First-principles data

According to GW (G0W0 from PBE), zinc-blende SiGe (F-43m) (-2% uniaxial strain along [111]) has a calculated minimum vertical band gap of 2.368 eV.

According to PET-OMat-S (machine-learned potential), ordered CdS0.6Se0.4 (No. 160) (at a pressure of 2 GPa) has a V/N of 26.6 Å3/atom.

According to DFT (PBEsol), MnCr2Sb3 (No. 164) (+1% (0001) biaxial strain, out-of-plane dimension fixed) has a net magnetic moment μ of 1.35 μB/atom.

According to PBE+D3, TlSr (No. 221) has a V/N of 34.1 Å3/atom. In experiments on TlSr (Pm-3m), the volume is 32.92 Å³/atom (diffraction).

At the DFT (r2SCAN) level, InAlPAs (Pm) (+1.5% uniaxial strain along [010]) shows a longest P–X distance (X = first-shell neighbor) of 2.576 angstrom and an avg. transverse strain ε_T of -0.395 %.

At the DFT-LDA level, Cu3CdS4 (No. 156) shows a calculated electronic band gap of 0.00 eV.

At the PET-OMat-S (machine-learned potential) level, Pt3Co3Fe2 (No. 115) shows a polycrystalline shear modulus in the Voigt-Reuss-Hill approximation of 105.0 GPa, a Hill Young's modulus E_H of 231.7 GPa, a single-crystal elastic constant C11 of 164.9 GPa, a single-crystal elastic constant C12 of 53.44 GPa, a single-crystal elastic constant C13 of 59.58 GPa and a single-crystal elastic constant C33 of 207.9 GPa.

At the DFT (PBEsol) level, 3R-InAgO2 shows a volumetric mass density of 7.213 g/cm^3, a mean nearest-neighbor separation of 2.090 angstrom, a unit cell dimension a of 3.286 angstrom, a lattice constant c of 18.82 angstrom and a mean distance d_avg of the 2 nearest atoms from the Ag site of 2.059 angstrom. Measurements on it find a = 3.276, c = 18.875 Å (3-layer polytype, powder X-ray diffraction).

At the PET-OMat-S (machine-learned potential) level, NiPd2IrSi4 (No. 6) shows a lowest zone-center optical phonon frequency (negative if imaginary) of 92.35 cm-1.

At the PET-OMat-S (machine-learned potential) level, Cu2NiCo (No. 156) ((0001) in-plane biaxial strain of -2%) shows a V/N of 11.0 Å3/atom.

At the MACE-MPA-0 (machine-learned potential) level, ordered Ge0.25Si0.75O2 (No. 71) ((001) in-plane biaxial strain of +2.25%) shows a strain-induced change in total energy of 19.38 meV atom⁻¹ and an average in-plane normal stress (+ tensile, − compressive) of 15.52 GPa.

At the DFT (PBEsol) level, Pt2In3Ga (P-4m2) shows a N(E) within ~0.2 eV of E_F of 0.411 states/eV per atom.

According to DFT (PBE), NiAs-type TiAs (+1.6% (0001) biaxial strain, out-of-plane dimension fixed) (remark: without LO-TO splitting) has a highest-frequency Γ mode without LO–TO splitting of 255 cm-1.

According to vdW-DF-C09, Pt2RuTe6 (No. 12) has a N(E) within ~0.2 eV of E_F of 0.474 states/eV per atom.

At the MS2 level, ScCuOTe (Pmm2) (remark: doubtful: it includes the strain energy of another functional's geometry) shows a formation energy per atom of -1.40 eV per atom.

According to MACE-MPA-0 (machine-learned potential), ordered Mg0.5Cd0.5S0.5Se0.5 (No. 156) has a lowest zone-center optical phonon frequency (negative if imaginary) of 58.99 cm-1.

At the PBE+U level, PdFe3Na2O6 (No. 166) shows a unit cell dimension a of 6.043 angstrom and a lattice constant c of 16.96 angstrom.

At the DFT-LDA level, MgLa2O4 (I4/mmm) shows a direction-averaged hole mass m_h (harmonic mean) of 1.798 m0.

At the HSE06@PBE level, AlGaO3 (No. 148) ((0001) in-plane biaxial strain of +0.8%) shows a calculated electronic band gap of 5.35 eV. Experiment gives AlGaO3 (alloy, R-3c) a band gap of 6.45 eV (film, XPS energy-loss onset).

At the DFT (PBE) level, GaAuHf (No. 187) ((0001) in-plane biaxial strain of +3%) shows a N(E) within ~0.2 eV of E_F of 0.470 states/eV per atom, a strain-induced change in total energy of 25.98 meV atom⁻¹ and an average in-plane normal stress (+ tensile, − compressive) of 7.421 GPa.

According to DFT (PBE), NbVC2 (No. 123) has a N(E) within ~0.2 eV of E_F of 0.526 states/eV per atom, a ⟨v_F⟩ of 4.974 10⁵ m/s, a polycrystalline shear modulus in the Voigt-Reuss-Hill approximation of 204.4 GPa, a Hill Young's modulus E_H of 498.4 GPa, a single-crystal elastic constant C11 of 558.3 GPa and a single-crystal elastic constant C12 of 208.1 GPa.

At the DFT-LDA level, TaSr2ScO6 (No. 25) (remark: doubtful: it includes the strain energy of another functional's geometry) shows a formation energy per atom of -3.51 eV per atom.

At the rev-vdW-DF2 level, WO2Cl2 (No. 26) (-3% strain applied along the [100] axis) shows a longest W–X distance (X = first-shell neighbor) of 1.796 angstrom and an avg. transverse strain ε_T of 0.110 %.

At the GFN1-xTB (tight binding) level, Ga5P4As (R3m) shows a V/N of 22.8 Å3/atom.

According to DFT (PBEsol), wurtzite BN has a volumetric mass density of 3.501 g/cm^3, a mean nearest-neighbor separation of 1.560 angstrom, a unit cell dimension a of 2.542 angstrom, a lattice constant c of 4.205 angstrom and a mean distance d_avg of the 4 nearest atoms from the N site of 1.564 angstrom. In the lab, it shows a density of 3.48 g/cm³ (wurtzite, 300 K) and a = 2.55 Å (wurtzite, 300 K).

At the DFT (PBE) level, HfMn6Sn6 (P6/mmm) (spins ferromagnetic) shows a N(E) within ~0.4 eV of E_F of 0.544 states/eV per atom, a spin polarization near E_F of -4.47 % and a largest local magnetic moment (spin contribution) of 2.349 μB. In the lab, HfMn6Sn6 (P6/mmm) shows an ordered moment of 2.18 μB (powder, for Mn, 2 K, neutron diffraction).

According to DFT (PBEsol), PtMnSb (No. 216) has a lowest zone-center optical phonon frequency (negative if imaginary) of 169.2 cm-1.

At the DFT (r2SCAN) level, Co6HfGe4Si2 (No. 187) ((11-20) in-plane biaxial strain of -1%) shows an ε_⊥ (normal to the (11-20) plane) of 0.659 %.

According to DFT (PBEsol), spinel CdY2Se4 has a V/N of 28.0 Å3/atom.

According to PBE+D3(BJ), ordered AlSe0.5S0.5 (No. 187) (P-6m2 ordered phase, 0% dissimilar pairs) has a relative energy vs. the P-6m2 ordering with 33% heteroatomic pairs of -0.304 meV atom⁻¹.

At the mBJ level, ordered WSe1.5Te0.5 (No. 156) (at a pressure of 4 GPa) shows a m_e* of 0.46 m0.

According to DFT (PBEsol), PbCdSSe (R3m) has a direction-averaged hole mass m_h (harmonic mean) of 0.445 m0.